Simulation summary

KBiO2 (C2/c), +2% biaxial strain in the (010) plane by PBEsol => lowest Γ-point phonon frequency excluding acoustic modes (imaginary reported as negative) 66.57 cm⁻¹, average electronic part of the relative permittivity 4.376, static refractive index n(0) averaged over directions 2.092
GaB2N2P (#119) by PBE0 => calculated minimum direct energy gap 2.689 eV
YMn2Pb2 (#139) by PET-OMat-S (machine-learned potential) (remark: not the ground state) => elastic tensor component C44 24.45 GPa, Hill-averaged Poisson ratio 0.296
Cs5F4Br (C2/m) by HSE06 => calculated minimum direct energy gap 5.388 eV
orthorhombic tridymite (silica) (#20), external pressure of 1.5 GPa by LDA => V/N 12.4 Å³/atom; vs experiment: SiO2 (C2221) at ambient pressure: volume = 15.08 Å³/atom (diffraction)
Mg5ZnO6 (#187) by HSE06+BSE => binding energy of the lowest zero-momentum exciton 0.797 eV, first bright exciton energy EX 3.814 eV, 589 nm refractive index with excitonic contributions included 1.773
Mg2CuSn (#123), cell parameters taken from Mg2AuSn by PBEsol (remark: doubtful) => mean magnitude of the group velocity on the Fermi surface 9.774 10⁵ m/s
BaMgBiF (P4/nmm), +1% biaxial strain in the (001) plane by PBE0 => calculated electronic band gap 2.22 eV; vs experiment: unstrained BaMgBiF (LaOAgS-type (1111) tetragonal, P4/nmm): band gap = 0.9 eV (powder, diffuse reflectance)
BaSi2 (barium disilicide) (#191), (11-20)-plane biaxial strain: -3% by HSE06 (remark: without LO-TO splitting) => highest-frequency Γ mode without LO–TO splitting 457 cm⁻¹; vs experiment: BaSi2 (orthorhombic, Pnma): highest zone-centre phonon = 486 cm⁻¹ (film, Raman microscopy)
AgCNS (#15), external pressure of 16 GPa by r2SCAN => lowest Γ-point phonon frequency excluding acoustic modes (imaginary reported as negative) 25.20 cm⁻¹, average electronic part of the relative permittivity 6.145, static refractive index n(0) averaged over directions 2.479
Li2CuSbS4 (I-4) by PBEsol => V/N 20.5 Å³/atom
CaCdSn2P4 (#82) by WC => calculated electronic band gap 0.67 eV
TaNb3S8 (#160) by r2SCAN+D3(BJ) => V/N 19.5 Å³/atom
InGaAl2P4 (Cm), -3% biaxial strain in the (001) plane by r2SCAN => lowest Γ-point phonon frequency excluding acoustic modes (imaginary reported as negative) 63.71 cm⁻¹, average electronic part of the relative permittivity 8.309, static refractive index n(0) averaged over directions 2.883
MgIn2SeS3 (#1), +2.4% uniaxial deformation along [100] by r2SCAN => distance from sulfur to the furthest atom in its first coordination sphere 2.489 Å, mean transverse strain ε_trans -0.850 %
MgHfZn (#129) by r2SCAN+SOC => DOS within ~0.2 eV of EF 0.485 states/eV per atom
InGaPSb (R3m) by PBEsol => ΔHf -0.05 eV/atom
MgTlBi (#216) by PBEsol => Hill-averaged Poisson ratio 0.306, speed of sound (longitudinal, polycrystalline) 2.703 km s⁻¹, polycrystalline shear wave velocity 1.428 km s⁻¹, ΘD (elastic) 154.1 K
CuAu-ordered CuInS2 (P-4m2), +2% biaxial strain in the (100) plane by HSE06 => V/N 22.1 Å³/atom; vs experiment: unstrained CuInS2 (I-42d): volume = 21.20 Å³/atom (diffraction)
In2Ga2TeSe5 (Cm) by r2SCAN+D3(BJ) => highest Γ-point phonon frequency of the simulation cell 275.7 cm⁻¹, ΔE_mix vs. Cmc21 InGaSe3 and Cmc21 InGaTe3 2.602 meV atom⁻¹
rock-salt indium nitride (#225), +3% strain along [110], no Poisson relaxation by MS-B86bl => DOS within ~0.2 eV of EF 0.092 states/eV per atom, total energy per atom referenced to zero strain 9.331 meV atom⁻¹, stress along the uniaxial loading direction (positive for tension) 8.116 GPa
BaPtH4 (#71) by HSE06 => calculated electronic band gap 2.95 eV
Ba2Ca2As2O (#139) by MACE-MPA-0 (machine-learned potential) => ΔHf -1.75 eV/atom
Mn2FeNi (#25), external pressure of 4 GPa by PET-OMat-S (machine-learned potential) => lowest Γ-point phonon frequency excluding acoustic modes (imaginary reported as negative) 136.0 cm⁻¹
YAlB (#63) by AM05 => DOS within ~0.2 eV of EF 0.507 states/eV per atom
half-Heusler ZrRhBi by BLYP => elastic tensor component C44 43.62 GPa, Hill-averaged Poisson ratio 0.323, speed of sound (longitudinal, polycrystalline) 4.240 km s⁻¹, polycrystalline shear wave velocity 2.171 km s⁻¹, ΘD (elastic) 252.1 K
BaPbF6 (barium hexafluoroplumbate) (#166), cell parameters taken from BaSnF6 by PBEsol (remark: without LO-TO splitting) => highest-frequency Γ mode without LO–TO splitting 533 cm⁻¹
ZrSnSe2Te2 (#6) by HSE06+D3(BJ) => V/N 27.3 Å³/atom
CaZrF6 (Cmme) by PBEsol => static k value 12.0
Rb2La2SSe3 (P3m1) by GW (G₀W₀@r2SCAN) => calculated electronic band gap 3.57 eV
Sc2S3 (scandium(III) sulfide) (#148), external pressure of 2 GPa by SCAN+rVV10 => V/N 20.9 Å³/atom
Au2AgZn (#6) by PBEsol (remark: without LO-TO splitting) => highest-frequency Γ mode without LO–TO splitting 198 cm⁻¹